Task: estimate the DFT (PBE) result for white tin (tin) (ε_biax = +1% in the (001) plane) (remark: doubtful).
Answer: strain energy per atom 1.783 meV per atom

Task: estimate the HSE06@PBE result for a nanosheet of GeSSe.
Answer: calculated band-gap energy 0.72 eV

Task: estimate the PBE+U result for LiCr3Co2O8 (space group R3m).
Answer: formation enthalpy -2.00 eV atom⁻¹

Measurements on unstrained BaZrO3 (cubic perovskite, Pm-3m) find a band gap of 5.3 eV.
Task: estimate the HSE06@PBE result for BaZrO3 (barium zirconate) (space group Cmcm) (same cell size and shape as SrZrO3).
Answer: calculated band-gap energy 5.29 eV

Q: What does DFT (PBEsol) give for Pb2ScNbO6 (space group Amm2) (+1.5% uniaxial strain along [100])?
A: The volume is 13.8 Å^3/atom.

Q: What does r2SCAN meta-GGA give for Pb2NbZrO6 (space group P4/mmm) (ε_biax = +1% in the (001) plane)?
A: The calculated band-gap energy is 0.00 eV.

Task: estimate the HSE06 hybrid DFT result for a nanosheet of GeSb2SeTe3 (ε_biax = -1.2% in plane) (remark: doubtful: the step to a band edge, which was taken from another method's bands, may not hold here).
Answer: ionization potential (IP) 5.14 eV

Q: What does DFT (PBEsol) give for Na2NiGeO4 (space group P-3m1)?
A: The lattice constant a is 3.037 Å, the c lattice constant is 12.67 Å, the volumetric mass density is 3.959 g/cm3 and the mean nearest-neighbour distance is 2.029 Å.

Q: What does PET-MAD-S 1.6 (machine-learned potential) give for GaAlSb2 (space group P3m1) (remark: without LO-TO splitting)?
A: The highest optical phonon frequency at Γ is 320 cm^-1.

Task: estimate the PBE+D3(BJ) result for Bi2S3 (space group Pnma) (+1% uniaxial strain along [010]).
Answer: first-shell Bi bond distance (max.) 3.246 Å and average lateral strain -0.302 %

Q: What does optB88-vdW give for ScGaN2 (space group R-3m) (ε_biax = +1% in the (10-10) plane)?
A: The strain energy per atom is 2.252 meV per atom and the average in-plane normal stress (+ tensile, − compressive) is 3.262 GPa.

Q: What does DFT (PBE) give for RhCo4Ni (space group Cm) (+3% biaxial strain in the (001) plane, other dimensions held) (remark: doubtful)?
A: The strain energy per atom is 27.61 meV per atom.

Q: What does DFT (PBEsol) give for Be3ZnO3Se (space group Pm)?
A: The volume is 10.9 Å^3/atom.

Q: What does PBE+D3(BJ) give for NbSnS3Se (space group P3m1)?
A: The average DOS within approximately ±0.2 eV of the Fermi level is 0.505 states/eV per atom, the free-carrier plasma energy averaged over all directions is 2.490 eV, the in-plane Drude plasma frequency is 2.854 eV, the free-carrier plasma energy in the c direction is 1.519 eV, the (ρλ)_avg over directions is 25.94 10⁻¹⁶ Ω m² and the (ρλ)_ab is 19.75 10⁻¹⁶ Ω m².

Q: What does DFT (PBE) give for HfTi3Si4 (space group Pm) (ε_[001] = -1.2%, uniaxial)?
A: The calculated band-gap energy is 0.00 eV.

Q: What does HSE06@PBE give for BaFCl (space group P4/nmm) (ε_biax = +2.25% in the (001) plane)?
A: The calculated min. direct gap is 6.925 eV.

As measured, BaTiO3 (P4mm) has a formation enthalpy of -1641 kJ/mol (tetragonal).
Q: What does r2SCAN meta-GGA give for tetragonal BaTiO3 (space group P4mm) (remark: doubtful: it includes the strain energy of another functional's geometry)?
A: The formation enthalpy is -3.37 eV atom⁻¹.

Task: estimate the GFN1-xTB (tight binding) result for h-boron nitride (ε_biax = -3% in the (0001) plane).
Answer: strain energy per atom 61.30 meV per atom and average in-plane normal stress (+ tensile, − compressive) -38.22 GPa

Task: estimate the DFT (PBEsol) result for arsenopyrite-type RuSbS (ε_[010] = -0.75%, uniaxial) (remark: doubtful).
Answer: effective mass of electrons 0.61 m0

Experimentally, unstrained InAs (F-43m) has a volume of 27.79 Å³/atom (diffraction).
Q: What does PET-OMAD-S (machine-learned potential) give for zinc-blende InAs (space group F-43m) (+1% uniaxial strain along [001])?
A: The volume is 28.4 Å^3/atom.

Task: estimate the r2SCAN meta-GGA result for La2ScAlO6 (space group P4/mmm) (remark: doubtful).
Answer: hole eff. mass (directional harmonic avg.) 1.012 m0

Task: estimate the MACE-MPA-0 (machine-learned potential) result for Co3NiCu4 (space group C2) (+1% biaxial strain in (100), no Poisson relaxation).
Answer: strain energy per atom 2.724 meV per atom and average in-plane normal stress (+ tensile, − compressive) 3.706 GPa

Task: estimate the DFT (PBEsol) result for YSc2AlN4 (space group I-4m2) (ε_biax = -1.5% in the (001) plane).
Answer: strain component in the direction normal to (001) 0.869 %

Q: What does AM05 give for a sheet of GeSe (+3% biaxial strain in its plane)?
A: The softest optical mode frequency at q = 0 (negative if unstable) is 71.53 cm^-1.

Q: What does PET-OMAD-S (machine-learned potential) give for a sheet of TlBr (remark: without LO-TO splitting)?
A: The highest optical phonon frequency at Γ is 107 cm^-1.

In experiments on GeO2 (P42/mnm), the shear modulus is 150.8 GPa (rutile structure, 298 K, isotropic average), the Young's modulus is 378 GPa (tetragonal), the C11 is 337.2 GPa (rutile structure, 298 K), the C12 is 188.2 GPa (single crystal, ultrasonics) and the C13 is 187.4 GPa (single crystal, ultrasonics).
Q: What does r2SCAN meta-GGA give for rutile GeO2 (space group P42/mnm)?
A: The shear modulus (VRH average) is 151.9 GPa, the E_VRH is 380.3 GPa, the elastic tensor component C11 is 342.2 GPa, the elastic tensor component C12 is 188.4 GPa and the elastic tensor component C13 is 177.6 GPa.

In experiments on unstrained ZnSe (zincblende, F-43m), the hole mass is 0.6 m_e (300 K).
Q: What does DFT (PBEsol) give for sphalerite zinc selenide (uniaxial strain ∥ [110]: +2.4%, transverse dimensions constant)?
A: The hole eff. mass (directional harmonic avg.) is 0.211 m0, the strain energy per atom is 3.975 meV per atom and the σ_uniaxial (tensile > 0) is 2.514 GPa.

Q: What does SevenNet-0 (machine-learned potential) give for LaPd2Ge2 (space group I4/mmm)?
A: The volume is 19.9 Å^3/atom.

When LaCrGe3 (hexagonal perovskite, P63/mmc) is measured, the ordered moment is 1.4 μB (for Cr, 5 K, neutron powder diffraction).
Q: What does DFT (PBE) give for LaCrGe3 (space group P63/mmc) (spins alternating (10-10) planes)?
A: The average DOS within approximately ±0.4 eV of the Fermi level is 0.409 states/eV per atom, the maximum local spin moment is 1.537 μ_B and the energy referenced to the state obtained from a ferromagnetic (FM) initial guess is 0.52 meV per Cr atom.

Q: What does GFN1-xTB (tight binding) give for NbMoS4 (space group R3m)?
A: The elastic tensor component C33 is 92.03 GPa, the elastic tensor component C44 is 4.19 GPa and the νH is 0.335.

Q: What does DFT (PBEsol) give for CdHgS2 (space group P3m1)?
A: The volumetric mass density is 6.215 g/cm3, the mean nearest-neighbour distance is 2.535 Å, the lattice constant a is 4.151 Å, the c lattice constant is 6.752 Å and the average distance from the Hg site to its 4 nearest neighbors is 2.546 Å.

Q: What does DFT-LDA give for a nanosheet of AgGaSSe?
A: The mean nearest-neighbour distance is 2.410 Å, the geometric thickness (center to center of the outermost atoms) is 4.685 Å, the lattice constant a is 3.701 Å and the average distance from the Ag site to its 4 nearest neighbors is 2.452 Å.